Calculated properties

According to r2SCAN+rVV10, 2H-WS2 (temperature: 300) has a r2SCAN BTE lattice thermal conductivity along c at 300 K of 1.90 W m-1 K-1 and a ΔκL/κL from natural to isotopically pure composition (r2SCAN+vdW, 300 K) of 32.8 %. In experiments on WS2 (P63/mmc), the thermal conductivity is 2.9 W/(m K) (along c, 295 K, frequency-domain thermoreflectance). At the r2SCAN level, ScC (space group P-62m) shows a rigidity modulus of 105 GPa and an E of 259 GPa.